Crystal & Space group & Case & Method & Result & expt. \\
\hline
monoclinic In2PAs & #12 & - & PBEsol & density of states within about 0.4 eV of the Fermi level 0.473 states/eV per atom; highest zone-centre vibration of the computed cell 237.1 cm⁻¹ & - \\
cubic MgTi2O4 & #227 & - & r2SCAN-L & density of states within about 0.4 eV of the Fermi level 0.622 states/eV per atom & - \\
tetragonal MoVC & #122 & - & mBEEF & density of states within about 0.4 eV of the Fermi level 0.699 states/eV per atom & - \\
monoclinic Li2CaLa3Co3Cu3 & #5 & - & optB88-vdW & density of states within about 0.4 eV of the Fermi level 0.659 states/eV per atom & - \\
orthorhombic Ta3Pt2 & #69 & - & HSE06 & density of states within about 0.4 eV of the Fermi level 0.589 states/eV per atom & - \\
hexagonal Hf2Ti3NbN6 & #187 & - & HSE06 & density of states within about 0.4 eV of the Fermi level 0.251 states/eV per atom & - \\
trigonal Fe2PdAl3 & #164 & - & r2SCAN & density of states within about 0.4 eV of the Fermi level 0.485 states/eV per atom; highest zone-centre vibration of the computed cell 373.3 cm⁻¹; energy of mixing from FeAl and PdAl in the Pm-3m structure -6.574 meV/atom & - \\
tetragonal Nb2Pt & #129 & - & HSE06 & density of states within about 0.4 eV of the Fermi level 0.642 states/eV per atom & - \\
CaLa3Al8 & P3m1 & - & PBEsol & density of states within about 0.4 eV of the Fermi level 0.601 states/eV per atom; shear modulus (Hill average) 40.45 GPa; Young's modulus (Hill average) 101.1 GPa; elastic constant C11 130.4 GPa; elastic constant C12 35.11 GPa; elastic constant C13 44.96 GPa & - \\
Nb11Ru & Immm & - & vdW-DF3-opt1 & density of states within about 0.4 eV of the Fermi level 1.100 states/eV per atom & - \\
orthorhombic CrMo2Os6Si3 & #71 & - & r2SCAN & density of states within about 0.4 eV of the Fermi level 0.786 states/eV per atom & - \\
NiCu4In & P6/mmm & - & PBEsol & density of states within about 0.4 eV of the Fermi level 0.441 states/eV per atom; highest zone-centre vibration of the computed cell 253.7 cm⁻¹ & - \\
rhombohedral FrPtCl6 & #166 & - & r2SCAN & density of states within about 0.4 eV of the Fermi level 1.346 states/eV per atom; shear modulus (Hill average) 3.06 GPa; Young's modulus (Hill average) 8.51 GPa; elastic constant C11 18.76 GPa; elastic constant C12 10.85 GPa; elastic constant C13 7.07 GPa & - \\
trigonal Ti5NbC3 & #157 & - & PBEsol & density of states within about 0.4 eV of the Fermi level 0.818 states/eV per atom; highest zone-centre vibration of the computed cell 662.9 cm⁻¹; energy of mixing from Nb2C and Ti2C in the P-3m1 structure 0.741 meV/atom & - \\
orthorhombic WReSSe3 & #31 & - & rVV10 & density of states within about 0.4 eV of the Fermi level 0.392 states/eV per atom; shear modulus (Hill average) 29.51 GPa; Young's modulus (Hill average) 73.72 GPa; Poisson's ratio (Hill average) 0.249 & - \\
orthorhombic Ag2PbSTe2 & #36 & - & SCAN+rVV10 & density of states within about 0.4 eV of the Fermi level 0.504 states/eV per atom & - \\
FeVO4 & F222 & - & PBEsol & density of states within about 0.4 eV of the Fermi level 0.319 states/eV per atom; highest zone-centre vibration of the computed cell 807.8 cm⁻¹; largest spin moment on one atom 3.196 μB & FeVO4 (P-1): ordered moment 4.51 μB (for Fe, the largest of three sites, along the ellipse's major axis, at 2 K, by neutron diffraction) \\
Ta2Nb2Mn & Fmmm & - & r2SCAN & density of states within about 0.4 eV of the Fermi level 0.835 states/eV per atom & - \\
monoclinic La6Te4SO & #12 & 8 GPa & r2SCAN+D4 & density of states within about 0.4 eV of the Fermi level 0.502 states/eV per atom & - \\
tetragonal Cu2MnSbS4 & #121 & - & HSE06 & density of states within about 0.4 eV of the Fermi level 0.097 states/eV per atom; spin polarisation near the Fermi level -34.37 %; largest spin moment on one atom 4.388 μB & - \\
Ta8AlGaGe2 & P422 & +2.4% biaxial strain in the (001) plane, other dimensions held & PBEsol & density of states within about 0.4 eV of the Fermi level 0.629 states/eV per atom; energy relative to the unstrained cell 27.41 meV/atom; mean in-plane stress, positive in tension 10.50 GPa & - \\
tetragonal BaSr3Cu2O4Se2 & #107 & - & r2SCAN+rVV10 & density of states within about 0.4 eV of the Fermi level 0.261 states/eV per atom; energy of mixing from Ba2CuO2Se and Sr2CuO2Se in the P4/mmm structure 6.020 meV/atom & - \\
Co10SiGe & C2/m & - & r2SCAN+rVV10 & density of states within about 0.4 eV of the Fermi level 0.744 states/eV per atom; spin polarisation near the Fermi level -55.19 %; largest spin moment on one atom 1.774 μB; energy of mixing from Co5Ge and Co5Si in the Cmmm structure 2.838 meV/atom & - \\
Re2Se3Te & P-6m2 & - & MS2 & density of states within about 0.4 eV of the Fermi level 0.832 states/eV per atom & - \\
orthorhombic Y2AgAuTe & #38 & - & PBEsol & density of states within about 0.4 eV of the Fermi level 0.870 states/eV per atom; highest zone-centre vibration of the computed cell 208.3 cm⁻¹; energy of mixing from Y2Ag2Te and Y2Au2Te in the P-6m2 structure -4.762 meV/atom & - \\
hexagonal AlB2 & #191 & - & r2SCAN & density of states within about 0.4 eV of the Fermi level 0.117 states/eV per atom; shear modulus (Hill average) 130.6 GPa; Young's modulus (Hill average) 320.4 GPa; elastic constant C11 600.5 GPa; elastic constant C12 102.7 GPa; elastic constant C13 -2.63 GPa & Young's modulus 412 GPa \\
CaMg5Ge2O2 & Imm2 & - & HSE06 & density of states within about 0.4 eV of the Fermi level 0.042 states/eV per atom; energy of mixing from Ca3GeO and Mg3GeO in the Imma structure 30.64 meV/atom & - \\
triclinic Mg2ScWS3O3 & #1 & - & WC & density of states within about 0.4 eV of the Fermi level 0.280 states/eV per atom & - \\
hexagonal Ta4Ni3 & #191 & - & LDA & density of states within about 0.4 eV of the Fermi level 0.906 states/eV per atom & - \\
CrC4 & P4/mnc & - & PBEsol+SOC & density of states within about 0.4 eV of the Fermi level 0.361 states/eV per atom; largest spin moment on one atom 2.391 μB; largest orbital moment on one atom, in size 0.031 μB & - \\
Ag3Cd2BiO6 & C2/m & -3% biaxial strain in the (010) plane & LDA & density of states within about 0.4 eV of the Fermi level 0.225 states/eV per atom; energy relative to the unstrained cell 18.80 meV/atom; mean in-plane stress, positive in tension -6.628 GPa & - \\
orthorhombic TaPd2 & #63 & - & PBEsol & density of states within about 0.4 eV of the Fermi level 0.574 states/eV per atom & - \\